In<sub>2</sub>Al<sub>2</sub>AsBi<sub>3</sub> (space group P3m1) by PET-MAD-S 1.6+D3(BJ) (machine-learned potential) -> V/N 32.2 Å³ per atom
AuNi<sub>5</sub> (space group Cmmm) by DFT (PBEsol) -> total magnetic moment per atom 0.47 Bohr magnetons per atom
BaMg2Cu2 (space group I4/mmm), -1.5% uniaxial strain along [001] by hybrid DFT (HSE06) -> computed band gap E<sub>g</sub> 0.00 eV
Cs4H4TeSSe2 (space group Cm, No. 8) by hybrid DFT (HSE06) (remark: doubtful: it relaxed to a cell whose proportions differ from the given one's by over 8%) -> electron band mass 0.39 m0
CoPtF6 (space group R-3), -1.6% biaxial strain in the (10-10) plane by hybrid DFT (HSE06) (remark: without LO-TO splitting) -> highest optical phonon frequency at Γ 633 cm^-1
Au<sub>5</sub>GeSb (space group P4/mmm) by MACE-MPA-0 (machine-learned potential) -> compression modulus 95 GPa
TaPt<sub>2</sub>SSe<sub>5</sub> (space group P3m1), (0001) in-plane biaxial strain of -1.6% by TM -> density of states within about 0.2 eV of the Fermi energy 0.242 states/eV per atom
ordered ZnS<sub>0.5</sub>Te<sub>0.5</sub> (space group R3m), shear strain of +1.8% between the [0001] and [1-100] directions by DFT (r2SCAN) -> computed band gap E<sub>g</sub> 0.78 eV; vs experimental value: unstrained ZnS0.5Te0.5 (alloy): band gap = 2.36 eV
B3 beryllium telluride, uniaxial strain ∥ [001]: -1.5% by N12-SX -> computed band gap E<sub>g</sub> 2.56 eV; vs experimental value: unstrained BeTe (zincblende, F-43m): band gap = 2.7 eV
CrB-type YGe by vdW-DF3-opt1 -> frequency of the lowest Γ-point optical mode (negative values denote imaginary frequencies) 108.3 cm^-1
BaMgBiH (space group P4/nmm) by hybrid DFT (HSE06) -> frequency of the lowest Γ-point optical mode (negative values denote imaginary frequencies) 54.86 cm^-1
VIr<sub>3</sub> (space group Pmmn) by DFT (PBEsol) -> formation energy -0.46 eV/atom